Computed values

Within PBE, BaIr$_2$B$_2$ (#139) is found to have a total magnetic moment per atom of 0.00 μB/atom.

CaLaBe$_2$Si$_2$ (#164) was studied in PBEsol, where its atomic volume equals 19.1 Å³ per atom.

Ga3Al2SiSb4 (C2) was studied in r2SCAN, where its total magnetic moment per atom equals 0.00 μB/atom.

Hf$_2$Zr$_2$S$_3$ (#164) was studied in r2SCAN, where its atomic volume equals 18.6 Å³ per atom.

Na2PtS2 (Cmc21) was studied in r2SCAN, where its E$_f$ equals -1.03 eV/atom.

Within r2SCAN, RaNbO$_3$ (#166) is found to have an atomic volume of 15.0 Å³ per atom.

Th$_2$O$_2$SeS (#129) (temperature: 300) was studied in r2SCAN, where its 4ph scattering rate Γ$_{4ph}$ normalised by the total rate for heat-carrying modes at 300 K (BTE with r2SCAN force constants) equals 4 % and its Λ$_{50}$ at 300 K (phonon BTE, r2SCAN) equals 25.2 nm.

Within r²SCAN+rVV10, Ca$_2$RuH$_6$ (#225) is found to have an atomic volume of 10.2 Å³ per atom.

BaCaGe (#62) was studied in HSE06, where its calculated minimum vertical gap between the valence and conduction bands equals 0.67 eV.

half-Heusler LiAuSb was studied in PBE, where its E$_f$ equals -0.47 eV/atom.

Within HSE06, Y$_2$(C$_2$O$_4$)$_3$ (#12) is found to have a calculated bandgap energy of 4.35 eV.

Within r²SCAN, averaged at 300 K, PbGaI$_5$ (#85) is found to have a ⟨m$_h$*⟩ of 0.63 m_0.

Be$_3$Ti$_2$N$_4$ (#187) was studied in r²SCAN+rVV10, for the best-conducting or the mean polarisation, where its interband onset energy (interband ε₂ = 1, best-conducting or average polarisation) equals 0.76 eV and its E$_{pl}$ of the lowest plasmon mode (best-conducting or average polarization) equals 0.72 eV.

Within phonons alone in PBEsol, at 300 K, Pd$_3$Hg$_2$O$_2$ (#166) is found to have an electron mean free path at 300 K of 10.1 nm.

KB2F7 (C2) was studied in r²SCAN+rVV10, where its decomposition energy ΔE$_d$ (compound minus competing phases) equals 21 meV/atom.

Within r2SCAN, BaHf3P4 (R-3m) is found to have an atomic volume of 20.8 Å³ per atom.

Measurements on TlF (Pbcm) find a formation enthalpy of -327 kJ/mol (orthorhombic, 298 K). Within optB86b-vdW, orthorhombic thallium fluoride (#57) is found to have an E$_f$ of -1.78 eV/atom.

RbYCdSe$_3$ (#63) was studied in r2SCAN, where its atomic volume equals 30.4 Å³ per atom.

In experiments on LaS2 (Pnma), the volume is 22.93 Å³/atom (diffraction). Within r2SCAN, α-lanthanum disulfide is found to have an atomic volume of 23.4 Å³ per atom.

Within r²SCAN+rVV10, Tl$_2$SrCl$_4$ (#139) is found to have a crystal density of 5.37 g/cc, a decomposition energy ΔE$_d$ (compound minus competing phases) of 42 meV/atom and a cohesive energy per atom of 3.61 eV/atom.

BiSbS$_2$I$_2$ (#31) was studied in r²SCAN with spin-orbit coupling, where its valence-band-edge spin splitting calculated with r²SCAN equals 79 meV, its CBM spin splitting (r2SCAN) equals 11 meV and its ΔE$_{valley}$ (VBM, r2SCAN) equals 0.000 meV.

Within HSE06+D3, LaMg$_2$I$_7$ (#12) is found to have a total magnetic moment per atom of 0.00 μB/atom.

Within r2SCAN, Cr2Fe3B4 (Immm) is found to have a total magnetic moment per atom of 1.09 μB/atom.

Within r²SCAN, from the optical spectrum, CaBi$_2$ (#63) is found to have an intraband plasma frequency of 4.98 eV.

CaNiC$_2$ (#123) was studied in r2SCAN, where its crystal density equals 3.20 g/cc, its decomposition energy ΔE$_d$ (compound minus competing phases) equals 163 meV/atom, its cohesive energy per atom equals 5.60 eV/atom and its DOS(E$_F$) equals 0.22 per eV per atom.

Cd$_2$SbBF$_4$ (#19) was studied in r²SCAN+rVV10 with independent particles and HSE06's gap, at 589 nm, where its birefringence Δn at 589 nm for a photon energy below the direct gap equals 0.298 and its n at 589 nm (for ħω < direct E$_g$) equals 2.31.

Li$_2$BeSiS$_4$ (#82) was studied in r2SCAN, where its atomic volume equals 17.8 Å³ per atom.

Within r²SCAN+rVV10, MgGa2I8 (C2/m) is found to have a crystal density of 4.54 g/cc, a decomposition energy ΔE$_d$ (compound minus competing phases) of 6 meV/atom and a cohesive energy per atom of 2.50 eV/atom.

Na3TlSe (I4/mmm) was studied in r²SCAN+rVV10, where its atomic volume equals 26.2 Å³ per atom.

HfSe$_2$S (#11) was studied in a calculation of effective masses (r²SCAN on HSE06+D3's structure, without spin-orbit coupling), where its ⟨m$_h$*⟩ equals 1.02 m_0, its electron effective mass for density of states calculations equals 1.32 m_0, its lightest principal electron mass equals 0.10 m_0, its maximum directional electron effective mass equals 6.01 m_0, its energy of the next band above the CBM at the same k-point, relative to the CBM equals 0.35 eV and its hole DOS mass equals 2.78 m_0.

LaTiNbO6 (Pc) was studied in r2SCAN, where its crystal density equals 5.47 g/cc, its decomposition energy ΔE$_d$ (compound minus competing phases) equals 6 meV/atom and its cohesive energy per atom equals 6.95 eV/atom.

Within r2SCAN, ZrNbS$_4$ (#10) is found to have a total magnetic moment per atom of 0.00 μB/atom.